With PET-MAD-S 1.6 (machine-learned potential), we obtain for Li3AsSe3S (No. 8) a shear modulus (Hill average) of 11.02 GPa, a Young's modulus (Hill average) of 29.31 GPa, a Poisson's ratio (Hill average) of 0.330, a longitudinal speed of sound in a polycrystal of 3.631 km/s, a transverse speed of sound in a polycrystal of 1.829 km/s and an elastic Debye temperature of 214.7 K.

With PET-MAD-S 1.6 (machine-learned potential), we obtain for Zr4HfRu intermetallic (No. 123) a formation energy of -0.21 eV per atom.

With DFT-r2SCAN, we obtain for Cs2MnF5 (cesium manganese fluoride) (No. 123) a volume of 21.6 Å³ per atom.

With optB88-vdW, we obtain for LaPtGaN (lanthanum platinum gallium nitride) (No. 129) a formation energy of -1.07 eV per atom.

With DFT-PBEsol, we obtain for ZnIn4P4Se (No. 160) a mean electron effective mass of 0.05 electron masses.

Calculations on 2H-molybdenum(IV) telluride (No. 194) (at 2 gigapascals) with r²SCAN+rVV10 yield a calculated smallest direct gap of 1.124 eV. In the lab, MoTe2 (P63/mmc) at ambient pressure shows a smallest direct gap of 1.06 eV (spectroscopic ellipsometry).

With DFT-PBEsol, we obtain for B4N2PAs (No. 160) a volume of 9.1 Å³ per atom.

Calculations on LaHgAsO (P4/nmm) with MACE-MPA-0 (machine-learned potential) yield a formation energy of -1.71 eV per atom.

Calculations on RbTlO2 (rubidium thallium oxide) (No. 166) with optB88-vdW yield a volume of 17.5 Å³ per atom.

Calculations on Na2CdHfSe2Te2 (No. 42) with DFT-PBEsol (remark: doubtful) yield a mean electron effective mass of 0.47 electron masses.

With DFT-HSE06, we obtain for Zr4GeSi (No. 97) ((100) plane strained biaxially by -3%) (remark: without LO-TO splitting) a highest zone-center phonon frequency of 344 cm⁻¹.

Calculations on BaRh2O6 (P-31m) (on the lattice of CaRh2O6) with DFT-HSE06 yield a density of states within about 0.2 eV of the Fermi level of 0.132 states/eV per atom.

With DFT-r2SCAN, we obtain for ScTiP2 (scandium titanium phosphide) (No. 141) (in the ScHfP2 lattice) a calculated band gap of 0.00 eV.

With HISS, we obtain for Hf4NbVC6 (hafnium niobium vanadium carbide) (No. 12) a volume of 11.5 Å³ per atom.

Calculations on GeSe2O8 (C2/m) with rVV10 yield a mean electron effective mass of 0.50 electron masses.

With optB88-vdW, we obtain for Ca3Sn2GeTe6 (No. 1) an energy of mixing from CaGeTe2 and CaSnTe2 in the Pm structure of 0.924 meV/atom.